W5TaTi2 (C2/m) by r²SCAN -> longitudinal sound speed in the polycrystalline material 4.700 km s⁻¹, polycrystalline shear wave velocity 2.195 km s⁻¹, Debye temperature from elastic wave velocities 291.2 K
Li3Fr2IBr4 (Cm) by SOGGA -> cell volume per atom 32.0 Å^3/atom
Al3GaInSb5 (R3m) by GGA-PBEsol -> cell volume per atom 30.1 Å^3/atom
Ca3ZnAl3Ga2 (P-62m) by TM -> N(E) within ~0.2 eV of E_F 0.396 states/eV per atom
cobalt carbodiimide (P6_3/mmc), biaxially strained by -1% in the (0001) plane by r²SCAN -> calculated bandgap energy 0.00 eV
Ag4CaP2 (Cmmm), biaxially strained by -0.8% in the (001) plane by HSE -> calculated bandgap energy 0.00 eV
Sn2GeSiO8 (Cmm2) by r²SCAN -> cell volume per atom 10.2 Å^3/atom
BiAgF4 (I4_1/amd), biaxially strained by +2.4% in the (001) plane by PET-MAD-S 1.6 (machine-learned potential) -> lowest zone-center optical phonon frequency (negative if imaginary) 32.69 1/cm
NiPdAs (P-62m) by r²SCAN -> density ρ 9.644 g cm⁻³, average nearest-neighbour interatomic distance 2.429 Å, unit-cell parameter a 6.172 Å, unit cell dimension c 3.759 Å, average distance between Pd and its 11 nearest neighbours 2.762 Å [experiment: NiPdAs (majakite): density 10.42 g/cm³ (X-ray density)]
PdRb2H6 (Fm-3m) by GGA-PBEsol -> ΔE_f -0.28 eV atom⁻¹
scandium niobate (P2/c), lattice fixed to that of AlNbO4 by HSE -> calculated smallest valence-to-conduction band gap at the same k-point 4.995 eV [experiment: ScNbO4 (P2/c): optical gap 4.8 eV (from a fit with excitons, not a Tauc plot, at room temperature, by diffuse reflectance, on a powder)]
MgS (P42/mnm), -1% biaxial strain in the (110) plane by GGA-PBEsol -> strain energy 1.366 meV per atom, ⟨σ_∥⟩ (tension positive) -0.929 GPa